Simulation summary

Formula & Symmetry & expt. & Theory & ΔH$_f$ [eV/atom] \\
\hline
W$_3$YB$_2$ & P6/mmm & - & PBE & -0.04 \\
RbCaPt4 & Cmmm & - & r2SCAN & -0.51 \\
Ru$_2$Na$_5$P$_2$ & I4/mmm & - & r2SCAN & -0.43 \\
elpasolite cesium sodium gadolinium chloride & - & formation enthalpy -2380 kJ/mol (ideal cryolite (elpasolite), cubic, single crystal, 298 K, solution calorimetry with thermochemical cycle) & r2SCAN & -2.46 \\
CuBi$_2$O$_2$I$_3$ & P4/nmm & - & r²SCAN+rVV10 & -0.86 \\
Mn$_2$F$_5$ & C2/c & - & r²SCAN+U & -2.82 \\
Au$_3$SBr & R3m & - & vdW-DF3-opt2 & 0.06 \\
IrTa$_3$ & Pm$\bar{3}$n & - & r2SCAN & -0.54 \\
GaScTe$_3$ & P3m1 & - & r²SCAN+D4 & -0.91 \\
Sn$_2$K$_3$O$_4$F$_3$ & I4/mmm & - & r²SCAN+rVV10 & -2.35 \\
Zn$_2$Ti & P6/mmm & - & r2SCAN & -0.24 \\
Yb2InTaO6 & P21/c & - & r2SCAN & -2.95 \\